Simulation summary

## In5N2As3 (C2)
DFT (PBEsol) results
lattice constant a: 12.38 Å
lattice constant b: 5.645 Å
lattice constant c: 8.809 Å
density: 6.192 g/cm³
mean distance to the nearest neighbour: 2.316 Å
β of the conventional cell: 133.9 °

## GaAl3AsSb3 (Cm), (100) biaxial strain, ε = +1%
DFT-LDA results
mean electron effective mass: 0.05 m_e

## LiAuSe2 (C2/c)
PBE+D4 results
formation energy: -0.37 eV/atom

## Mg2CdO3 (Immm)
DFT (PBE) results
volume: 11.1 Å³/atom

## Y2GeMoS8 (I-4m2), (001) biaxial strain, ε = -3%
DFT (PBEsol) results
energy relative to the unstrained cell: 14.72 meV/atom
mean in-plane stress, positive in tension: -3.419 GPa

## TaWTi2N4 (P3m1), +2.4% uniaxial strain along [0001], other dimensions held
vdW-DF-cx results
density of states within about 0.4 eV of the Fermi level: 0.407 states/eV per atom

## ordered Si0.625Ge0.375 (P-43m), (111) biaxial strain, ε = +2.4%
revPBE results
mean electron effective mass: 0.14 m_e

## zincblende GaAs (F-43m)
B3PW91 results
calculated band gap: 1.14 eV
experiment: band gap 1.4 eV (300 K)

## FeCoNi2 (F-43m)
vdW-DF-C09 results
net magnetic moment: 1.36 μB/atom

## ordered Ga0.5Al0.5N (P3m1), (0001) biaxial strain, ε = +2%
DFT (PBEsol) results
strain normal to the (0001) plane: -1.044 %

## Ge2SbScS5 (P3m1)
rev-vdW-DF2 results
formation energy: -0.82 eV/atom

## MoSTe, sheet, -2% biaxial strain in its plane
DFT (PBE) results
energy relative to the unstrained cell: 11.51 meV/atom
mean in-plane stress, positive in tension: -2.813 N/m

## TlIn (Fd-3m)
PET-MAD-S 1.6 (machine-learned potential) results
formation energy: 0.02 eV/atom

## AuLuCl4 (C2/m)
RPBE results
remark: doubtful
hole mass (harmonic mean over directions): 1.876 m_e

## LaYGeI2, nanosheet, under an in-plane biaxial strain of -0.75%
r2SCAN meta-GGA results
remark: doubtful
electron affinity: 4.47 eV

## BaTbFe3O7 (Cmm2)
PBE+U results
volume: 15.3 Å³/atom

## In2GaScN4 (I-4), +2.4% biaxial strain in the (100) plane
DFT (PBEsol) results
volume: 14.2 Å³/atom

## Co2NiSi6 (Cmmm)
GFN1-xTB (tight binding) results
energy relative to the I4/mmm order: -2.121 meV/atom

## SnZrO3 (Pm-3m), P = 5 GPa
HSE06 hybrid DFT results
calculated smallest direct gap: 2.626 eV

## TaNb4CrN6 (P3m1), +1.6% uniaxial strain along [11-20]
vdW-DF-cx results
volume: 10.4 Å³/atom

## CdZn5S6 (R3m), +1% [0001] uniaxial strain
MACE-MPA-0 (machine-learned potential) results
energy relative to the unstrained cell: 0.712 meV/atom
uniaxial stress, positive in tension: 1.082 GPa

## ordered In0.75Ga0.25As (P-43m)
SevenNet-0 (machine-learned potential) results
bulk modulus: 46 GPa

## FeI2, sheet, +1.2% biaxial strain in its plane
DFT (PBE) results
density of states within about 0.2 eV of the Fermi level: 1.152 states/eV per atom
spin polarisation near the Fermi level: -99.99 %
largest spin moment on one atom: 3.460 μB
energy relative to the unstrained cell: 1.839 meV/atom
mean in-plane stress, positive in tension: 0.484 N/m

## ordered Sn1.5Si0.5C (P3m1), cell parameters taken from Ge3SiC2
DFT-LDA results
remark: doubtful
density of states within about 0.2 eV of the Fermi level: 0.266 states/eV per atom

## CdSO4 (Cmcm)
DFT (PBEsol) results
mean electron effective mass: 0.43 m_e

## ordered W0.5Mo0.5S2 (P-6m2)
PBEsol+D3(BJ) results
volume: 16.4 Å³/atom

## SnSiO4 (Cmmm), -1.5% biaxial strain in the (100) plane
DFT (PBEsol) results
volume: 9.7 Å³/atom

## thortveitite-type Y2Si2O7
DFT-LDA results
hole mass (harmonic mean over directions): 2.507 m_e

## MnTe2 (P63/mmc)
LDA (VWN) results
density of states within about 0.2 eV of the Fermi level: 0.883 states/eV per atom
spin polarisation near the Fermi level: -35.47 %
largest spin moment on one atom: 2.682 μB
experiment: MnTe2 (Pa-3): ordered moment 4.28 μB (for Mn, at 4 K)

## ordered Sc0.75In0.25N (Cmmm), -1% [001] uniaxial strain
HSEsol results
calculated band gap: 1.79 eV

## HfCo6Ge4Si2 (P-6m2)
DFT (PBEsol) results
volume: 12.3 Å³/atom

## NbVWS8 (Cm)
r2SCAN meta-GGA results
remark: doubtful: it includes the strain energy of another functional's geometry
formation energy: -0.55 eV/atom